NiAs-type TiTe by r²SCAN → density of electronic states g(E) within roughly 0.2 eV on either side of the Fermi level 0.744 states/eV per atom, Fermi-surface average of vF 2.102 10⁵ m/s
Ba1 Hg1 (space group Pm3̄m), +2% biaxial strain in the (001) plane by r²SCAN (remark: without LO-TO splitting) → ω_max(Γ) 67 1/cm
Ga2 O3 (space group R3̄) by GGA-PBEsol → volume per atom 10.2 Å³ per atom [measured: Ga2 O3 (C2/m): volume = 10.44 Å³/atom (273 K, diffraction)]
ordered Hf₀.₅Ti₀.₅O₂ (space group I4̄m2), +2% biaxial strain in the (001) plane by PBE+U → volume per atom 13.4 Å³ per atom
marcasite FeS₂, -1% biaxial strain in the (001) plane by DFT-LDA → static relative permittivity 26.1 [measured: unstrained FeS2 (Pa-3): static permittivity = 24.11]
LuCo2SnGe (space group I4mm) by PET-OMat-S (machine-learned potential) → c44 53.80 GPa
S3 W1 (space group P4/nmm) by DFT-LDA (remark: doubtful: it includes the strain energy of another functional's geometry) → formation enthalpy -0.16 eV atom⁻¹
simple cubic Bi by PET-OMAD-S (machine-learned potential) → GH 20.82 GPa, aggregate Young's modulus Y (VRH) 54.34 GPa, c11 124.8 GPa, c12 7.21 GPa, c44 8.55 GPa, Poisson's ratio (Hill) 0.305 [measured: Bi (R-3m): shear modulus = 12 GPa (static); Bi (rhombohedral): Poisson's ratio = 0.33 (polycrystal, derived from measured elastic moduli); Bi (rhombohedral, R-3m): Young's modulus = 31.9 GPa]
Nb1 O6 Sr2 Zr1 (space group P4/mmm), started as P4/mmm by AM05 → formation enthalpy -3.22 eV atom⁻¹
Al1 Ga2 P3 (space group Cmc2₁), Cmc21 order with 33% unlike pairs by HSE06@PBE → calculated smallest direct gap 2.323 eV
Ag3 Au3 Sn2 (space group Pmm2), +1.6% uniaxial strain along [010], other dimensions held by GGA-PBEsol → E(ε) − E(0) 2.057 meV/atom, stress along the uniaxial loading direction (positive for tension) 2.330 GPa
Co1 Ge1 Ni3 Si3 (space group Pm) by PET-OMat-S (machine-learned potential) → GH 67.81 GPa, aggregate Young's modulus Y (VRH) 178.8 GPa, Poisson's ratio (Hill) 0.319, polycrystalline longitudinal elastic wave velocity vl 6.232 km s⁻¹, transverse wave speed cT in a polycrystalline solid 3.214 km s⁻¹, Debye temperature (elastic) 463.0 K
Se1 Sn1, two-dimensional (2D) nanosheet, +1% biaxial strain in its plane by revPBE → calculated energy gap 1.25 eV
O4 Ta1 V1 (space group Cmc2₁), at 5 GPa by GGA-PBEsol → volume per atom 10.9 Å³ per atom
HgMg3S3Se (space group P3m1) by GGA-PBE → direction-averaged hole mass mh (harmonic mean) 0.337 m_0, GH 17.22 GPa, aggregate Young's modulus Y (VRH) 46.45 GPa, c11 75.80 GPa, c12 42.74 GPa
Cd7 S5 Se2 (space group R3m), -4.5% biaxial strain in the (0001) plane by r²SCAN → calculated smallest direct gap 0.787 eV